## monoclinic GeSiN2O (Cc), neutral Si antisite on the Ge site, 30-atom cell
PBE results
calculated largest energy gap near the Fermi level: 4.109 eV
calculated energy gap between occupied and unoccupied states: 4.109 eV

## hexagonal NaHg2 (P6/mmm)
PET-OMat-S (machine-learned potential) results
mean atomic volume: 26.2 Å^3/atom
observed: volume 23.58 Å³/atom (diffraction)

## monoclinic OsSbSe (P21/c), (001) surface, 8.8 Å film
PBEsol results
surface energy: 1.32 J/m²

## triclinic Ga10AlInP10As2 (P1), neutral As self-interstitial, 24-atom cell
revPBE results
remark: doubtful
net spin magnetization integrated over the cell: 0.334 Bohr magnetons
largest local magnetic moment (spin contribution): 0.043 Bohr magnetons

## orthorhombic InS, (001) surface, 7.9 Å film
MACE-MPA-0+D3(BJ) (machine-learned potential) results
surface energy: 0.51 J/m²

## monoclinic AlGaCuO4 (Cm)
MACE-MPA-0 (machine-learned potential) results
mean atomic volume: 10.6 Å^3/atom

## Al3PSb2 (Cm), Sn substituting for Al (next to 2 P and 2 Sb), 1 in 15
HSE06 results
largest local magnetic moment (spin contribution): 0.161 Bohr magnetons

## cubic ordered CaTe0.75Se0.25 (Pm-3m)
PBEsol results
harmonic average of the effective mass of holes over crystal directions: 0.310 mₑ
isotropic shear modulus μ (Hill approximation): 26.98 GPa
E_VRH: 66.83 GPa
highest phonon frequency at q = 0 for the cell used in the calculation: 192.4 cm-1
energy relative to the composition-weighted average of CaTe and CaSe in their Fm-3m forms: 31.72 meV/atom
ν (Hill average): 0.238